Formula  Space group  System  measured  Theory  Remark  Result
TiV$_2$O$_7$ (titanium vanadium oxide)  Pa$\bar{3}$  -  -  r2SCAN meta-GGA  -  Debye sound velocity 4.15 km s⁻¹; highest acoustic velocity v$_{max}$ over all propagation directions 7.01 km s⁻¹; minimum acoustic velocity v$_{min}$ over all propagation directions 3.42 km s⁻¹; longitudinal acoustic impedance of the polycrystalline aggregate 18.2 MRayl; Cahill's glass limit of the phonon thermal conductivity at 300 K 1.06 W/m-K
(10$\bar{1}$0) intermetallic Y$_3$Ru$_4$Al$_{12}$ surface  P6$_3$/mmc  -  -  RPBE  -  RPBE E$_{ads}$(N$_2$, molecular) -0.70 eV
zirconium(IV) nitride  P2$_1$/m  -  -  DFT (PBEsol)  -  E$_f$ -1.63 eV per atom
(0 1 0) intermetallic BaY$_3$Pt$_4$ surface  Pmn2$_1$  -  -  r2SCAN meta-GGA  -  vacuum work function 1.74 eV
Cs$_2$CuPdI$_5$ (cesium copper palladium iodide)  P4/mmm  -  -  r2SCAN meta-GGA  -  modulus of rigidity 8 GPa; modulus of elasticity in tension 20 GPa
intermetallic CaHgSn  P6$_3$mc  -  -  r2SCAN meta-GGA  -  cell volume per atom 26.3 Å³ per atom
Ni$_3$Pd$_2$Si$_5$ (nickel palladium silicide)  P2$_1$/c  -  -  r2SCAN meta-GGA  -  cell volume per atom 13.1 Å³ per atom
Ba$_2$PdSi (barium palladium silicide)  P2$_1$/m  -  -  r2SCAN, harmonic  -  min. optical phonon freq. at Γ (DFT-r2SCAN, neg. if imag.) 32 cm^-1; highest q = 0 phonon frequency from the analytic part of the r2SCAN dynamical matrix 278 cm^-1; lowest wavenumber of the cell-doubling phonons calculated with r2SCAN (negative if imaginary) 12 cm^-1; r²SCAN minimum phonon frequency (negative if imaginary, otherwise set to 0) 0 cm^-1; highest frequency in the r²SCAN phonon dispersion 295 cm^-1; mean phonon wavenumber at the r²SCAN level 109 cm^-1
Rh5Bi8  C2/m  (100) surface  -  r2SCAN meta-GGA  on (100), next to Rh  r2SCAN CH$_4$* dissociation barrier 0.72 eV; r²SCAN barrier height E$_b$ for dissociative chemisorption of gaseous CH$_4$ 0.38 eV; r²SCAN co-adsorption energy of adjacent CH$_4$ fragments 0.22 eV; r2SCAN transition-state energy for CH$_4$ dissociation 0.38 eV
BaCe$_2$ZrN$_4$ (barium cerium zirconium nitride)  Cmmm  -  -  r2SCAN meta-GGA  -  mass per unit volume 7.27 g/cc; energy relative to the most stable decomposition products 103 meV/atom; E$_{coh}$ per atom 5.87 eV per atom; DOS at E$_F$ 0.62 per eV per atom
CaThSb$_2$ (calcium thorium antimonide)  P4/mmm  -  -  r2SCAN meta-GGA  -  mass per unit volume 6.55 g/cc; E$_{coh}$ per atom 4.45 eV per atom; DOS at E$_F$ 0.191 per eV per atom
ZnIn$_2$SnN$_4$ (zinc indium tin nitride)  I$\bar{4}$2m  -  -  r2SCAN+rVV10  -  computed VBM–CBM gap 0.09 eV
Cu$_{16}$Zn$_8$TiSi$_7$Te$_{16}$S$_{16}$  P2  -  -  r2SCANh  -  cell volume per atom 22.0 Å³ per atom
Zr$_3$TiSb$_5$ (zirconium titanium antimonide)  P6$_3$/mcm  -  -  r2SCAN meta-GGA  -  magnetization M 0.00 μB per atom
Bi$_{12}$Ga$_{11}$BO$_{48}$  Cmmm  -  -  HSE06 hybrid DFT  -  computed VBM–CBM gap 0.88 eV
(0 0 1) Mn$_4$RuSiB$_2$ surface  I4/mcm  -  -  r2SCAN meta-GGA  -  vacuum work function 4.42 eV
YCuH$_4$ (yttrium copper hydride)  P4/nbm  -  -  r2SCAN meta-GGA  -  magnetization M 0.00 μB per atom
Mo13N18  P-62m  -  -  r2SCAN meta-GGA  -  magnetization M 0.00 μB per atom
(0001) boron monoselenide surface  P6$_3$/mmc  -  -  HSE06, as a correction to r2SCAN+rVV10  -  IP (HSE06) 5.27 eV; E$_{vac}$ − E$_{CBM}$ (HSE06, most stable face) 3.14 eV
Pt2GaGe  P21/m  -  -  r2SCAN meta-GGA  -  cell volume per atom 16.2 Å³ per atom
spinel Y$_2$ZnSe$_4$  -  -  -  HSE06 hybrid DFT  -  computed VBM–CBM gap 1.08 eV
intermetallic SrCu$_3$Al$_2$  Pnma  -  -  r2SCAN meta-GGA  -  mass per unit volume 5.14 g/cc; energy relative to the most stable decomposition products 29 meV/atom; E$_{coh}$ per atom 3.72 eV per atom; DOS at E$_F$ 0.41 per eV per atom
BaAsO$_3$  P2$_1$/c  -  -  r2SCAN meta-GGA  -  magnetization M 0.00 μB per atom
intermetallic FePd$_3$  I4/mmm  -  FePd3 (atomically ordered cubic (Cu3Au type), Pm-3m): bulk modulus = 188 GPa (single crystal, high-pressure single-crystal neutron diffraction)  r2SCAN meta-GGA  -  bulk modulus B 184 GPa